At the DFT-PBE level, silica in Ima2 shows a theoretical Eg^dir of 5.926 eV. As measured, SiO2 (P42/mnm) has an optical gap of 8.75 eV (single crystal, 290 K, optical absorption threshold).
According to HSE06@PBE, ordered Ge0.375Si0.625 in Amm2 (-2.4% uniaxial strain along [010], other dimensions held) has a theoretical Eg^dir of 0.894 eV.
According to DFT (LDA), TiO2 in Pnma (-4.5% biaxial strain in the (001) plane, other dimensions held) has a theoretical Eg^dir of 3.090 eV. Experimentally, unstrained TiO2 (anatase, I41/amd) has a smallest direct gap of 3.5 eV.
According to HSE06+D3(BJ), wurtzite beryllium telluride has a theoretical Eg^dir of 3.552 eV. Experiment gives BeTe (F-43m) a smallest direct gap of 4.1 eV (298 K).
According to HSE06@PBE, CsK3Se6 in Cm (on the lattice of CsRb3Se6) has a theoretical Eg^dir of 1.614 eV.
At the PBE0@PBE level, ordered Na0.5Li0.5Ta0.5Nb0.5S3 in R3 shows a theoretical Eg^dir of 2.559 eV.
At the r2SCAN+rVV10 level, SnZr5N8 in F-43m shows a theoretical Eg^dir of 1.318 eV.
According to PBE+SOC, a two-dimensional crystal of SnSb2Te4 has a theoretical Eg^dir of 0.505 eV.
At the r2SCAN+rVV10 level, ZnAl2GeO6 in I4/m shows a theoretical Eg^dir of 1.499 eV.
According to HSE06@PBE, Ga3AlN4 in P3m1 (+0.5% biaxial strain in the (10-10) plane) has a theoretical Eg^dir of 3.550 eV. Experimentally, Ga3AlN4 (alloy, P63mc) has a band gap of 3.95 eV (film, 106 nm, 300 K, spectroscopic ellipsometry).
At the PBE0@PBE level, YAH (yttrium orthoaluminate) (+4.5% biaxial strain in the (11-20) plane) shows a theoretical Eg^dir of 5.932 eV.
According to DFT-PBE, SnHf5N8 in R-3m (-3% biaxial strain in the (0001) plane) has a theoretical Eg^dir of 1.379 eV.